{"formula": "hexagonal CsAs", "sg": "P63/mmc, no. 194", "xc": "DFT-r2SCAN", "magnetic moment per atom [μ_B/atom]": 0.00}
{"formula": "orthorhombic MgSnN2", "sg": "Pna21, no. 33", "xc": "DFT-HSE06", "calculated electronic band gap [eV]": 2.27, "experimental value": "MgSnN2 (alloy, Fm-3m): band gap 2.3 eV"}
{"formula": "NaCl-type LaN", "xc": "DFT-r2SCAN", "cell volume per atom [Å³ per atom]": 18.7, "experimental value": "volume 18.30 Å³/atom (diffraction)"}
{"formula": "trigonal KLiZnO2", "sg": "P3m1, no. 156", "xc": "DFT-r2SCAN", "r2SCAN high-frequency relative permittivity": 3.34}
{"formula": "trigonal Be2ZnP2", "sg": "P-3m1, no. 164", "xc": "DFT-r2SCAN", "formation energy [eV atom⁻¹]": -0.23}
{"formula": "LaZn3P3", "sg": "P63/mmc", "xc": "DFT-r2SCAN", "magnetic moment per atom [μ_B/atom]": 0.00}
{"formula": "cubic Rh3Ge", "sg": "Pm-3m, no. 221", "xc": "DFT-r2SCAN", "cell volume per atom [Å³ per atom]": 13.8}
{"formula": "tetragonal Cs2AgPdI5", "sg": "P4/mmm, no. 123", "xc": "r2SCAN+rVV10", "calculated electronic band gap [eV]": 0.14}
{"formula": "orthorhombic CdBrF", "sg": "Pnma, no. 62", "xc": "r2SCAN+D3", "formation energy [eV atom⁻¹]": -1.73}
{"formula": "tetragonal HoAlSiO", "sg": "P4/nmm, no. 129", "case": "temperature: 300, doping: 20", "xc": "a constant relaxation time in PBEsol with spin-orbit coupling", "n-type Seebeck coefficient S (CRTA, n = 10²⁰ cm⁻³, T = 300 K) [μV/K]": -12, "Seebeck coefficient at room temperature and a hole concentration of 10²⁰ cm⁻³ in the constant relaxation time approximation [μV/K]": 76}
{"formula": "tetragonal SnSe2", "sg": "P42/nmc, no. 137", "case": "temperature: 300, bands: hse06, carriers: electrons, doping: 19", "xc": "phonons at Γ and the response to a field (r2SCAN+rVV10)", "static dielectric constant used in AMSET": 11.4, "effective polar-optical-phonon (POP) energy [meV]": 17}
{"formula": "cubic Pt2GaAl3", "sg": "Pn-3m, no. 224", "xc": "r2SCAN+rVV10", "optical transmission window width above the lowest-energy plasmon [eV]": 0.00, "bandwidth of hyperbolic dispersion [eV]": 0.00, "C*": 24, "CIELAB L*": 93, "a* (+ red, − green)": -7, "CIE b*": 23}